[a fit to the RPA's screening (on r2SCAN's bands)] I1 O2 Pb1 Sb1 [Cmcm]: screening parameter μ = 1.26 Å⁻¹
[DFT (r2SCAN)] K2PtCl6-type K2SiH6: cell volume per atom = 13.0 A^3/atom
[DFT (r2SCAN)] B1 N1 [P6_3/mmc]: D_calc = 2.21 g/cc, E_coh = 6.87 eV per atom [observed: density 2.28 g/cm³ (hexagonal), cohesive energy 6.6 eV per atom (hexagonal)]
[DFT (r2SCAN)] damiaoite (PtIn2): D_calc = 10.74 g/cc, E_compound − E_competing phases = -55 meV/atom, electronic density of states at the Fermi level N(EF) = 0.37 per eV per atom [observed: density 10.94 g/cm³ (damiaoite)]
[DFT (r2SCAN)] B1 Mo1 Re1 [Ima2]: bulk modulus K = 354 GPa
[DFT (r2SCAN)] B1 Be4 N1 [I4_1/amd]: magnetic moment = 0.00 μ_B/atom
[rev-vdW-DF2] I2 S1 Tl4 [C2/m]: ΔHf = -0.48 eV per atom
[r2SCAN+rVV10] MgS [F-43m]: cell volume per atom = 22.4 A^3/atom [observed: MgS (Fm-3m): volume 17.61 Å³/atom (diffraction)]
[DFT (r2SCAN)] Co1 Ga1 Ni2 Se4 [P1]: cell volume per atom = 20.8 A^3/atom
[r2SCAN+rVV10] Na1 O6 Ru1 Te1 [P2/c]: magnetic moment = 0.00 μ_B/atom
[PBE+U] BaFe2O4 [Ama2]: cell volume per atom = 16.6 A^3/atom [observed: BaFe2O4 (Cmc21): volume 15.47 Å³/atom (diffraction)]
[r2SCAN+D4] Bi6 O13 [Imm2]: cell volume per atom = 16.5 A^3/atom